Compound	Symmetry	Case	Theory	Remark	Result	lab value
Cu₂PtNiAl₄	Imma, orthorhombic	-	MACE-MPA-0 (machine-learned potential)	-	bulk modulus K 148 GPa	-
SnSTe	P2₁/m, monoclinic	-	SCAN+rVV10	-	E_f -0.27 eV/atom	-
In₂AlNAs₂	P-3m1, trigonal	-	PET-OMAD-S (machine-learned potential)	-	stiffness matrix element C44 49.12 GPa; Poisson's ratio (Hill) 0.324; speed of sound (longitudinal, polycrystalline) 4.591 km/s; polycrystalline shear wave velocity 2.345 km/s; elastic-constant Debye temperature T_D 300.7 K	-
lanthanum gallium oxide	Imma, orthorhombic	-	r²SCAN	-	average volume per atom 11.8 A^3/atom	LaGaO3 (Pnma): volume = 11.74 Å³/atom (diffraction)
AlTeF	P-1	-	rev-vdW-DF2	-	calculated lowest direct band-gap energy E_dir 2.185 eV	-
Sr₂LuO₃F	P4/nmm, tetragonal	-	r²SCAN	-	average volume per atom 16.5 A^3/atom	-
MgSc₂HfO	P4/mmm, tetragonal	-	r²SCAN	-	average volume per atom 17.7 A^3/atom	-
In3GaTe4	Pmmm	-	PET-OMAD-S (machine-learned potential)	-	frequency of the lowest Γ-point optical mode (negative values denote imaginary frequencies) 32.12 cm⁻¹	-
LiHg₂GaTe₄	I-42m, tetragonal	-	HSE06	-	calculated lowest direct band-gap energy E_dir 1.195 eV	-
HfNi₂Zn	P4/mmm, tetragonal	-	r²SCAN	-	stiffness matrix element C13 129.4 GPa; stiffness matrix element C33 241.7 GPa; stiffness matrix element C44 56.95 GPa; Poisson's ratio (Hill) 0.344; speed of sound (longitudinal, polycrystalline) 4.617 km/s; polycrystalline shear wave velocity 2.254 km/s	-
InGaSSe	-	2D form, both in-plane lattice constants changed by +1.5%	r²SCAN	-	directional harmonic mean hole mass ⟨1/m_h*⟩⁻¹ 0.582 m₀; elastic strain energy 2.828 meV/atom; avg. in-plane σ_2D (tension > 0) 0.644 N/m	-
UNiP₂	P4/nmm, tetragonal	ε_biax = +0.5% in the (001) plane	PET-OMat-S (machine-learned potential)	-	elastic strain energy 0.558 meV/atom; average of the two in-plane principal stresses (tension taken as positive) 1.119 GPa	-
Sc2RuPt	Fm-3m	-	PET-MAD-S 1.6 (machine-learned potential)	-	average volume per atom 16.7 A^3/atom	-
FeCoSi	P3m1	-	PBEsol	-	average volume per atom 10.6 A^3/atom	-
Sr₂CN₂H₂	P-3m1, trigonal	-	r²SCAN	-	directional harmonic mean hole mass ⟨1/m_h*⟩⁻¹ 1.337 m₀	-
triclinic copper(II) tungstate	P-1, triclinic	+3% [001] uniaxial strain	PBEsol	-	average volume per atom 11.2 A^3/atom	unstrained CuWO4 (P-1): volume = 11.10 Å³/atom (diffraction)
Sc6S2Se2Te5	C2/m	at 1.5 GPa	HSE06+D3	-	a 20.37 Å; b-axis lattice constant 3.926 Å; c 10.09 Å; density 4.803 g/cc; average distance from each atom to its closest neighbor 2.669 Å; shortest bond length from Sc to its first coordination sphere 2.445 Å	-
Sn₄PbCdSe₆	C2/m, monoclinic	-	HSE06	-	calculated lowest direct band-gap energy E_dir 0.598 eV; median of the energy distribution of optical transitions 2.432 eV	-
CaY₂Au₂AgIn₃	Amm2, orthorhombic	-	r²SCAN	-	calculated electronic band gap 0.00 eV	-
Zr₄RuCo	I422, tetragonal	-	PET-OMat-S (machine-learned potential)	-	average volume per atom 19.4 A^3/atom	-
FeS6F2	P-1	spins ferromagnetic	rev-vdW-DF2	doubtful	directional harmonic mean hole mass ⟨1/m_h*⟩⁻¹ 4.857 m₀	-
FeCo₄Pt₆Rh	Pmm2, orthorhombic	-	HSE06	-	electronic density of states near the Fermi level (within about 0.4 eV) 0.399 states/eV per atom; spin polarisation of the electronic states near the Fermi level -34.24 %; maximum spin magnetic moment on a single atom 3.669 Bohr magnetons	-
CaIrFeGe₂	I-4m2, tetragonal	-	LDA	-	net magnetization 0.08 μB per atom	-
Be2Zn3S5	R3m	at 5 GPa	r²SCAN	-	directional harmonic mean hole mass ⟨1/m_h*⟩⁻¹ 0.523 m₀	-
SnB₂VO₆	R-3, rhombohedral	-2.4% [0001] uniaxial strain	r²SCAN	-	net magnetization 0.10 μB per atom	-
LiAgScAlS₄	I-4, tetragonal	-	HSE06	-	E_f -1.36 eV/atom	-
B1 indium(III) phosphide	-	at a pressure of 1 GPa	HSE06	-	electronic density of states near the Fermi level (within about 0.2 eV) 0.411 states/eV per atom; average Fermi velocity 8.273 10⁵ m/s	-
GaMnRh₂	P4/mmm, tetragonal	-	PBEsol	-	electronic density of states near the Fermi level (within about 0.2 eV) 0.507 states/eV per atom; spin polarisation of the electronic states near the Fermi level 64.70 %; maximum spin magnetic moment on a single atom 3.447 Bohr magnetons; magnetocrystalline anisotropy energy (MAE, easy axis positive) 0.050 meV/atom; volumetric magnetocrystalline anisotropy K_mc (positive for easy axis, negative for easy plane) 0.596 MJ/m³; m_L (most magnetic element) 0.030 Bohr magnetons	-
LiHfCoGe	F-43m, cubic	in the LiHfIrGe lattice	TASK	-	maximum spin magnetic moment on a single atom 0.001 Bohr magnetons	-
K₄ThSe₄	C2/m, monoclinic	-	PBEsol	-	shear modulus (VRH average) 9.55 GPa; VRH-averaged elastic modulus E 24.63 GPa; Poisson's ratio (Hill) 0.289; speed of sound (longitudinal, polycrystalline) 2.990 km/s; polycrystalline shear wave velocity 1.629 km/s	-
zinc tin diphosphide	Aem2, orthorhombic	-	PBEsol	-	average volume per atom 22.4 A^3/atom	-
CuAl3P2S2	P-4m2	on the lattice of CuAl3P2Se2	PBEsol+U+SOC	-	shear modulus (VRH average) 38.36 GPa; VRH-averaged elastic modulus E 94.38 GPa; stiffness matrix element C11 122.8 GPa; stiffness matrix element C12 16.95 GPa; stiffness matrix element C13 39.04 GPa	-